Calculated properties

HSE06 gives a neutral N vacancy defect (VN) (next to 2 Al and 2 In) in tetragonal In2GaAl2N5 (space group I-4m2) (50 atoms/cell) a calculated max. energy gap near E_F of 2.464 eV and a calculated E_gap (HOMO-LUMO) of 0.000 eV.
B3LYP predicts that a neutral Ge vacancy defect (VGe) (site 2 of 2) in monoclinic HfTiGe2O8 (space group P2) (24 atoms/cell) has a calculated max. energy gap near E_F of 1.783 eV, a calculated E_gap (HOMO-LUMO) of 1.658 eV, a total magnetic moment per cell of 4 μ_B and a maximum spin magnetic moment on a single atom of 0.796 μ_B.
HSE06 gives the neutral Cu interstitial (Cu_i) in rhombohedral FrRuF6 (space group R-3m) (24 atoms/cell) a calculated max. energy gap near E_F of 1.735 eV, a calculated E_gap (HOMO-LUMO) of 1.735 eV, a total magnetic moment per cell of 8 μ_B and a maximum spin magnetic moment on a single atom of 1.897 μ_B.
r²SCAN predicts that Hf substituting for La in Ba2LaRuO6 (space group P-1) (1 in 4) (remark: not the ground state) has a calculated max. energy gap near E_F of 0.531 eV and a calculated E_gap (HOMO-LUMO) of 0.000 eV.
HSE06 predicts that Al substituting for Hg (3-fold site) in Cs2Hg3Sn2S8 (space group P-1) (1 in 6) has a calculated max. energy gap near E_F of 2.297 eV and a calculated E_gap (HOMO-LUMO) of 0.000 eV.
HSE06 gives perovskite YGaO3 (space group Pnma) a calculated max. energy gap near E_F of 5.830 eV and a calculated E_gap (HOMO-LUMO) of 5.830 eV.
LDA predicts that a neutral H interstitial in Ba2AlTaO6 (space group Fm-3m) (40-atom cell) has a calculated max. energy gap near E_F of 3.429 eV and a calculated E_gap (HOMO-LUMO) of 0.000 eV.
DSH+SOC predicts that HfZrSn2S8 (space group C2/m) has a calculated max. energy gap near E_F of 1.452 eV and a calculated E_gap (HOMO-LUMO) of 1.452 eV.
WC predicts that a Hf substitutional on Ba (HfBa) in CaC2-type barium peroxide (site fraction 1/16) (remark: doubtful: the cells may differ in a second way, such as a distortion that only some of them made, so their differences needn't come from the stated change) has a calculated max. energy gap near E_F of 1.461 eV and a calculated E_gap (HOMO-LUMO) of 0.710 eV.
Measurements on undoped BP (F-43m) find a band gap of 2.1 eV. r²SCAN predicts that Cd substituting for B in zinc-blende BP (space group F-43m) (1 in 27) has a calculated max. energy gap near E_F of 0.793 eV and a calculated E_gap (HOMO-LUMO) of 0.000 eV.
DD-RSH-CAM predicts that hexagonal NaBeP (space group P63/mmc) has a calculated max. energy gap near E_F of 2.360 eV and a calculated E_gap (HOMO-LUMO) of 2.360 eV.
LDA gives a neutral Se-on-Sb antisite defect (SeSb) (site 1 of 2) in triclinic K2Sb2SeTe3 (space group P1) (32 atoms/cell) a calculated max. energy gap near E_F of 0.340 eV and a calculated E_gap (HOMO-LUMO) of 0.000 eV.
OFR2 predicts that a Ti substitutional on In (TiIn) in orthorhombic Y2ScInN4 (space group Pmm2) (site fraction 1/4) has a calculated max. energy gap near E_F of 0.690 eV and a calculated E_gap (HOMO-LUMO) of 0.000 eV.
In the lab, TeO3 (R-3c) shows a band gap of 3.25 eV (VF3-type rhombohedral (phase I, beta-TeO3), powder). GW (G0W0@r2SCAN) gives TeO3 (space group R-3c) a calculated max. energy gap near E_F of 3.357 eV and a calculated E_gap (HOMO-LUMO) of 3.357 eV.
Measurements on Si3N4 (amorphous) find a band gap of 5.0 eV (approximate value). HSE06 gives willemite-II silicon nitride a calculated max. energy gap near E_F of 5.581 eV and a calculated E_gap (HOMO-LUMO) of 5.581 eV.
HSE06 predicts that zinc incorporated on the boron sublattice (site 1 of 2) in beta-SnB4O7 (substitution level 1/16) (remark: doubtful: a hybrid seldom loses a moment, so this one has probably kept a false state from its start) has a calculated max. energy gap near E_F of 4.318 eV, a calculated E_gap (HOMO-LUMO) of 0.000 eV, a total magnetic moment per cell of 0.000 μ_B and a maximum spin magnetic moment on a single atom of 0.000 μ_B.